{"formula": "GaVZr", "sg": "#129", "case": "in the unit cell of ZrVSi", "xc": "HSE06", "mean density of states in a window of roughly ±0.2 eV centred on EF [states/eV per atom]": 0.577}
{"formula": "orthorhombic antimony triselenide", "sg": "#62", "case": "-3% biaxial strain in (100), no Poisson relaxation", "xc": "HSE06+D3", "calculated Eg^dir [eV]": 1.343, "E(ε) − E(0) [meV/atom]": 14.59, "direction-averaged in-plane stress σip (positive for tension) [GPa]": -2.991, "experimental value": "unstrained Sb2Se3 (orthorhombic, Pnma): smallest direct gap 1.17 eV (298 K)"}
{"formula": "BiLaNa2TeS3", "sg": "#6", "case": "ε = +1% along [001], all other strain components zero", "xc": "GW (G0W0@r²SCAN)", "calculated band gap [eV]": 2.77}
{"formula": "carbon dioxide (CO2)", "sg": "#166", "case": "at 3 GPa", "xc": "GW (G0W0@r²SCAN)", "calculated band gap [eV]": 10.73}
{"formula": "chalcopyrite-type zinc germanium phosphide", "case": "+0.5% biaxial strain parallel to (110)", "xc": "HSE06", "calculated band gap [eV]": 1.95, "experimental value": "unstrained ZnGeP2 (chalcopyrite, I-42d): band gap 2.2 eV (0 K, direct)"}
{"formula": "Cd2BaP2", "sg": "#164", "xc": "PBEsol", "wavenumber of the lowest-lying optical phonon at the Brillouin zone centre (negative if imaginary) [1/cm]": 67.45}
{"formula": "ordered Ti2Sn0.5Ge0.5AsTe2", "sg": "#121", "case": "at 1.5 GPa", "xc": "rVV10", "mean density of states in a window of roughly ±0.4 eV centred on EF [states/eV per atom]": 0.619}
{"formula": "2H-CrS2", "sg": "P63/mmc", "xc": "LDA", "atomic volume [Å³/atom]": 15.3}
{"formula": "Hf2TiSe6", "sg": "R-3", "case": "-3% biaxial strain in the (0001) plane", "xc": "rVV10", "calculated band gap [eV]": 0.00}
{"formula": "chalcopyrite copper gallium diselenide", "case": "at 2 GPa", "xc": "PBEsol", "atomic volume [Å³/atom]": 20.9, "experimental value": "CuGaSe2 (I-42d) at ambient pressure: volume 21.76 Å³/atom (293 K, diffraction)"}
{"formula": "MgAl2Se4", "sg": "R-3m", "case": "on the lattice of MgAl2S4", "xc": "HSE06+D3(BJ)", "calculated Eg^dir [eV]": 2.853}
{"formula": "CuLa2O2", "sg": "#139", "xc": "r2SCAN", "formation energy per atom [eV per atom]": -2.40}
{"formula": "InTlNa2Br4", "sg": "#10", "xc": "r2SCAN", "wavenumber of the lowest-lying optical phonon at the Brillouin zone centre (negative if imaginary) [1/cm]": 27.71}
{"formula": "ordered AlAs0.4Sb0.6", "sg": "#166", "case": "-1% biaxial strain parallel to (11-20)", "xc": "PBEsol", "remark": "without LO-TO splitting", "highest Γ-point phonon frequency [1/cm]": 288}
{"formula": "copper zinc silicon sulfide (Cu2ZnSiS4)", "sg": "#7", "xc": "SevenNet-l3i5 (machine-learned potential)", "atomic volume [Å³/atom]": 18.4, "experimental value": "Cu2ZnSiS4 (Pmn21): volume 18.26 Å³/atom (296 K, diffraction)"}
{"formula": "hexagonal-diamond germanium", "case": "+2% strain applied along the [1-100] axis", "xc": "r2SCAN", "remark": "without LO-TO splitting", "highest Γ-point phonon frequency [1/cm]": 294, "experimental value": "unstrained Ge (4-layer polytype, P63/mmc): highest zone-centre phonon 299 cm⁻¹ (powder, Raman)"}